K4Nb2S11 (Pca2_1)
functional: PBEsol
volume: 25.5 Å³/atom
experiment: volume 25.87 Å³/atom (293 K, diffraction)

CsCl-type HfCo
functional: rev-vdW-DF2
volume: 15.2 Å³/atom
experiment: volume 15.84 Å³/atom (diffraction)